At the r2SCAN level, CdSnSTe (R3m) shows a DOS near E$_{F}$ (about ±0.2 eV) of 0.049 states/eV per atom.
According to PET-MAD-S 1.6 (machine-learned potential), trigonal ordered ZnS$_{0.5}$Se$_{0.5}$ (P3m1, No. 156) has an enthalpy of formation of -0.93 eV per atom.
At the PET-MAD-S 1.6 (machine-learned potential) level, RuCuAl (F-43m) (-3% biaxial strain in the (111) plane) shows a softest optical mode frequency at q = 0 (negative if unstable) of 209.3 cm⁻¹.
At the HSE06@PBE level, tetragonal Na$_{4}$SnS$_{4}$ (P$\bar{4}$2$_{1}$c, No. 114) (-2% uniaxial strain along [110]) shows a calculated E$_{g}$ of 3.03 eV. In the lab, unstrained Na4SnS4 (tetragonal, second modification) shows a band gap of 3.25 eV.
At the optB88-vdW level, monoclinic Hf$_{3}$CN$_{2}$ (C2/m, No. 12) shows an enthalpy of formation of -1.87 eV per atom.
According to PBE, monoclinic HfWTi$_{2}$O$_{8}$ (Cm, No. 8) has a DOS near E$_{F}$ (about ±0.4 eV) of 0.340 states/eV per atom.
According to PBEsol, monoclinic La$_{3}$Al$_{3}$N$_{2}$O$_{6}$ (Cm, No. 8) (+3% uniaxial strain along [010]) has a longest center-to-vertex distance in the La coordination polyhedron of 2.652 Å and an average strain perpendicular to the loading direction of -0.866 %.
According to HSE06@PBE, Ge2As2Te5 (P-3m1) (+2.4% biaxial strain in the (0001) plane) (remark: doubtful: the step to a band edge, which was taken from another method's bands, may not hold here) has a calculated E$_{g}$ of 0.37 eV.
According to WC+SOC, tetragonal Fe (I4/mmm, No. 139) has a net magnetic moment μ of 0.00 μB per atom. Experimentally, Fe (bct, I4/mmm) has a saturation moment per atom of 2.2 μB (40 K, 0.8 nm film on MgO(001), Au capped, polarised neutron reflection).
According to r2SCAN, rhombohedral CaC$_{2}$ (R$\bar{3}$m, No. 166) has an enthalpy of formation of -0.16 eV per atom. Measurements on CaC2 (tetragonal, I4/mmm) find a formation enthalpy of -0.204 eV/atom.
According to HSEsol, tetragonal Bi$_{2}$O$_{2}$Se (I4/mmm, No. 139) has a calculated E$_{g}$ of 0.99 eV.
According to PBE, rhombohedral HfSiC$_{2}$ (R3m, No. 160) (at 6 GPa) (remark: without LO-TO splitting) has a top zone-centre optical mode of 800 cm⁻¹.
According to PBEsol, chalcopyrite CuGaSe$_{2}$ has an a-axis lattice constant of 5.590 Å, a lattice parameter c of 11.12 Å, a mass per unit volume of 5.568 g cm⁻³ and a mean NN distance of 2.402 Å. Experimentally, CuGaSe2 (I-42d) has a = 5.607, c = 10.99 Å (chalcopyrite) and a density of 5.56 g/cm³ (chalcopyrite).
At the PBEsol level, rhombohedral ordered W$_{0.5}$Mo$_{0.5}$ (R$\bar{3}$m, No. 166) (at 6 GPa) shows an a-axis lattice constant of 2.945 Å, a lattice parameter c of 12.43 Å, a mass per unit volume of 14.93 g cm⁻³, a mean NN distance of 2.680 Å, a shortest W–neighbor distance in the first coordination shell of 2.680 Å and a longest center-to-vertex distance in the W coordination polyhedron of 2.945 Å.
At the r2SCAN level, h-BN (+2.4% biaxial strain in the (0001) plane, other dimensions held) shows a calculated minimum vertical band gap of 3.966 eV. Experiment gives BN (hexagonal (layered), P63/mmc) a smallest direct gap of 6.42 eV (film, 300 K, photocurrent excitation spectroscopy).
At the vdW-DF level, tetragonal PbTiO$_{3}$ (remark: doubtful: it relaxed to a cell whose proportions differ from the given one's by over 8%) shows a mean atomic volume of 14.7 Å³ per atom. Experiment gives it a volume of 12.67 Å³/atom (158 K, diffraction).
According to PBE, HfCoGa5 (P4/mmm) (on the lattice of YCoGa5) has a DOS near E$_{F}$ (about ±0.2 eV) of 0.425 states/eV per atom.
At the PBEsol level, trigonal AgNi (P3m1, No. 156) shows a net magnetic moment μ of 0.26 μB per atom.
According to optB88-vdW, rhombohedral ordered Ge$_{0.5}$Si$_{0.5}$C (R3m, No. 160) (-0.5% biaxial strain in the (11-20) plane) has a calculated minimum vertical band gap of 2.912 eV.
According to AM05, tetragonal Ga$_{2}$AsBi (P$\bar{4}$m2, No. 115) (-2.25% biaxial strain in the (110) plane) has a softest optical mode frequency at q = 0 (negative if unstable) of 42.40 cm⁻¹.
At the GFN1-xTB (tight binding) level, SiGe (Amm2) (+2.4% biaxial strain in the (100) plane) shows a softest optical mode frequency at q = 0 (negative if unstable) of 65.43 cm⁻¹.
At the rev-vdW-DF2 level, W2SSe3 (P-3m1) (P-3m1 order with 5% unlike pairs) shows a mean atomic volume of 20.2 Å³ per atom.
According to PBEsol, ScGa2AlO6 (R3) (remark: doubtful) has a harmonic mean of the directional hole effective masses of 1.892 mₑ.
At the PW91 level, trigonal InGa$_{2}$P$_{3}$ (P3m1, No. 156) shows a calculated minimum vertical band gap of 0.770 eV.